AuCl3 (P21/c) was studied in DFT (PBEsol), where its volume equals 27.6 Å³ per atom. When it is measured, the volume is 26.81 Å³/atom (diffraction).

K3Mo10O30 (No. 12) was studied in BLYP, where its cell length a equals 19.565 Å, its lattice constant b equals 7.624 Å, its unit-cell parameter c equals 10.551 Å and its β equals 121.04 °.

AuGa2 (No. 225) was studied in r²SCAN+D4, where its E_form equals -0.22 eV/atom.

Within HSE06+D3, antimony selenide iodide (No. 62) (remark: without LO-TO splitting) is found to have a highest phonon wavenumber at q = 0 (without LO–TO splitting) of 224 1/cm. Experimentally, SbSeI (Pnma) has a highest zone-centre phonon of 207 cm⁻¹ (film, Raman).

Within MS2, Tl3TaS4 (No. 217) is found to have a volume of 28.4 Å³ per atom. Measurements on it find a volume of 28.20 Å³/atom (diffraction).

barium zinc fluoride (No. 36) was studied in BEEF-vdW, where its polycrystalline shear modulus G equals 21.7 GPa, its orientation-averaged Young's modulus equals 57.2 GPa, its polycrystalline Poisson's ratio ν equals 0.319, its second-order elastic constant C11 equals 107 GPa, its second-order elastic constant C12 equals 37.8 GPa and its second-order elastic constant C13 equals 55.4 GPa.

Within DFT-LDA, Heusler Rh2MnGe (remark: in its own antiferromagnetic order) is found to have a magnetic moment per atom of 0.00 μB/atom. In experiments on Rh2MnGe (Fm-3m), the saturation moment per atom is 1.07 μB (L21, spontaneous magnetisation at 4.2 or 5 K).

C15 HfZn2 was studied in vdW-DF3-opt2, where its cell length a equals 7.275 Å. As measured, it has a = 7.32 Å (experimental value quoted from Drašner and Blažina).

Within PBE0, aluminium arsenide is found to have an E_form of -0.63 eV/atom. As measured, it has a formation enthalpy of -27 kcal/mol.

Rh2Si (No. 62) was studied in MS2, where its cell length a equals 5.334 Å, its lattice constant b equals 3.916 Å and its unit-cell parameter c equals 7.435 Å. As measured, it has a = 5.41, b = 3.93, c = 7.38 Å (X-ray diffraction, on the paper's own axes).

Within r²SCANh, Eu9MgB20O41S2 (No. 176) is found to have a calculated band-gap energy of 0.15 eV.

Within HSE06 hybrid DFT, eulytine-type BGO is found to have an incompressibility of 50 GPa.

Within revTPSS, η-TiNi3 is found to have a second-order elastic constant C33 of 424 GPa, a second-order elastic constant C44 of 99.0 GPa and a second-order elastic constant C66 of 118 GPa.

Within RPA, cobalt monoboride (No. 62) (r2SCAN-optimized structure) is found to have a cohesion energy of 5.18 eV/atom.

Within LC-ωPBE, ceria (cerium(IV) oxide) (r2SCAN-optimized structure) is found to have a calculated band-gap energy of 8.67 eV. Experiment gives it a band gap of 3.19 eV.

Within optB88-vdW, rutile ferrous fluoride (No. 136) is found to have an incompressibility of 103 GPa. As measured, FeF2 (P42/mnm) has a bulk modulus of 100 GPa.